DFT results

Cu3Au-type Rh₃Hf / PBE+D3 / volume 14.9 Å^3/atom; vs lab value: volume 14.96 Å³/atom (diffraction)
monticellite (MgCaSiO₄) / revPBE / volume 12.9 Å^3/atom; vs lab value: volume 12.20 Å³/atom (diffraction)
Pb₇O₇BBr₃ in C2/c / PBE+D3 / volume 21.6 Å^3/atom; vs lab value: volume 21.17 Å³/atom (293 K, diffraction)
Be3Al2Si6O18 in P6/mcc / r2SCAN / volume 11.7 Å^3/atom; vs lab value: volume 11.63 Å³/atom (diffraction)
orthorhombic ZrCaO₃ in Pnma / vdW-DF3-opt2 / volume 12.8 Å^3/atom; vs lab value: volume 12.87 Å³/atom (diffraction)
Ti₂SrBaO₆ in Fm3̄m / AM05 / volume 12.2 Å^3/atom
hexagonal P₄O₁₀ in R3c / rVV10 / volume 14.0 Å^3/atom; vs lab value: volume 14.59 Å³/atom (diffraction)
SrB₄O₇ in Pmn2₁ / vdW-DF2 / volume 8.9 Å^3/atom; vs lab value: volume 8.37 Å³/atom (diffraction)